Calculated properties

When Nb2Ti2C3N (I4/mmm) is calculated with r²SCAN, the density of states within about 0.4 eV of the Fermi level is 0.308 states/eV per atom.
We ran PW91 on the neutral cadmium vacancy (site 3 of 3) in ordered Cd0.5Zn0.5O (P3m1) (supercell size: 36 atoms) (remark: doubtful: the moment doesn't fit the electron count, so bands are partly filled on this k-mesh) and found that its calculated gap between filled and empty levels is 0.000 eV.
We ran GGA-PBE on a (110)-oriented film of AlCo (~8 Å thick) and found that its work function is 4.7 eV.
When the (100) surface of GeSiO4 (Pmn21) (8.4 Å film) is calculated with GGA-PBE, the ionization potential is 6.9 eV.
We ran GGA-PBEsol on BiPbSbO3S3 (P1) (remark: doubtful: the gap is so narrow that the bands may be inverted) and found that its mean electron effective mass is 0.41 electron masses.
We ran LDA on RuRe (10-10) (P-3m1) (t_film = 9.5 Å) and found that its calculated band gap is 0.0 eV.
When Co2LaGe (11-20) (R-3m) (t_film = 4.0 Å) is calculated with GGA-PBE, the work function is 3.4 eV.
We ran HSE on ordered K0.5Na1.5TeO3 (P-3) and found that its calculated band gap is 4.8 eV.
We ran GGA-PBEsol on ordered Mg0.25Zn0.75O (010) (Amm2) (t_film = 7.8 Å) and found that its mean distance to the nearest neighbour is 1.888 Å, its distance between the film's outermost nuclei is 6.877 Å and its shortest distance between two atoms is 1.843 Å.
We ran GGA-PBE on theta-CuAl2 (100) (I4/mcm) (t_film = 15.2 Å) and found that its density of states within about 0.2 eV of the Fermi level is 0.380 states/eV per atom.
We ran PBE+D3(BJ) on PtSnS2Se2 (C2/m) and found that its lowest optical phonon at the zone centre (negative if imaginary) is 80.58 cm⁻¹.
When Zn2BeSSe2 (11-20) (P3m1) (t_film = 9.5 Å) is calculated with r²SCAN, the ionization potential is 6.0 eV.
We ran MACE-MPA-0 (machine-learned potential) on ordered Sr0.5Ca0.5O (11-20) (P-6m2) (t_film = 3.4 Å) and found that its surface energy is 0.7 J/m².
When Ti6CN5 (P2/m) is calculated with GFN1-xTB (tight binding), the bulk modulus is 241 GPa.
We ran GGA-PBE on HfGeO4 (P2/c) and found that its volume is 12 Å³ per atom. Experiment gives HfGeO4 (I41/a) a volume of 10.34 Å³/atom (diffraction).
When a platinum substitutional on nickel (site 2 of 2) in Ni2Fe3 (P4/mmm) (12.5% Pt-doped) is calculated with GGA-PBE, the density of states within about 0.4 eV of the Fermi level is 0.833 states/eV per atom, the spin polarisation near the Fermi level is -40.41 %, the net spin moment of the cell is 36.22 μB and the largest spin moment on one atom is 2.699 μB.